{"compound": "skutterudite Ru4SrSb12", "method": "r2SCAN", "mean atomic volume [Å3/atom]": 24.1}
{"compound": "ordered ZnSiSb1.9375P0.0625", "space_group": "C2", "system": "(111) face", "method": "r2SCAN", "remark": "may be polar", "specific surface energy [J/m^2]": 0.69}
{"compound": "WRu2Si", "space_group": "P4/mmm", "method": "r2SCAN", "formation enthalpy [eV atom⁻¹]": -0.36}
{"compound": "Sm2ErGa2", "space_group": "P4/mbm", "method": "r2SCAN", "minimum swap energy ΔE_swap over pairs of unlike atoms [eV]": 0.22}
{"compound": "SrCuHf7O16", "space_group": "P1", "method": "PBE0", "remark": "the magnetic order is undecided", "largest atom-resolved magnetic moment [Bohr magnetons]": 0.72, "μ_0M_s [T]": 0.04, "ferromagnetic stabilization energy relative to the lowest competing magnetic order [meV per magnetic atom]": 0.0}
{"compound": "KTb2CuS4", "space_group": "Cmcm", "method": "r2SCAN+rVV10", "Wulff shape elongation": 1.06, "Wulff shape flatness": 1.009, "area fraction of the dominant facet family in the Wulff shape [%]": 57, "Wulff-averaged surface energy [J/m^2]": 0.69, "formation energy of a 5 nm nanoparticle [eV atom⁻¹]": -1.813, "sphericity of the equilibrium crystal shape": 0.86}
{"compound": "Pd3Ca2Ge", "space_group": "R-3m", "system": "(11-23) face", "method": "r2SCAN+rVV10", "vacuum work function [eV]": 3.52}
{"compound": "lanthanum orthoniobate (LaNbO4)", "space_group": "P21/c", "method": "HSE06", "calculated minimum direct band gap [eV]": 4.99, "calculated band gap with SOC [eV]": 4.91, "density [g/cm3]": 5.99, "energy above the convex hull of competing phases [meV/atom]": 28, "experiment": "LaNbO4 (C2/c): optical gap 4.35 eV (from a fit that allows for excitons, at an unstated temperature, by diffuse reflectance, on a powder); LaNbO4 (monoclinic fergusonite, C2/c): band gap 4.35 eV (powder, UV-vis diffuse reflectance); LaNbO4 (monoclinic, C2/c): density 5.906 g/cm³ (powder, X-ray density, XRD unit cell)"}
{"compound": "IrSn8Ga15O32", "space_group": "P1", "method": "r2SCAN", "density [g/cm3]": 5.37, "energy above the convex hull of competing phases [meV/atom]": 175, "E_coh [eV atom⁻¹]": 4.69}
{"compound": "BaBi2O4", "space_group": "C2/m", "method": "G0W0@r2SCAN, before the exciton", "calculated QP gap E_g (G₀W₀, no e–h interaction) [eV]": 4.18}
{"compound": "LiH5C3O4", "space_group": "P21/c", "method": "r2SCAN+rVV10", "formation enthalpy [eV atom⁻¹]": -0.96}
{"compound": "PrOs2P2", "space_group": "P3221", "method": "r2SCAN", "shear modulus [GPa]": 74, "Young's modulus E [GPa]": 195}